First-principles data

Task: estimate the HSE06+D3 result for N [R-3c] (at 1 GPa).
Answer: computed band gap 9.2 eV
Experimentally, N2 (Pa-3) has an optical gap of 8.5 eV (film, 6 K, VUV absorption).

Task: estimate the PBEsol result for intermetallic HfZnGa [P6₃/mmc] (cell parameters taken from TiZnGa).
Answer: computed band gap 0.0 eV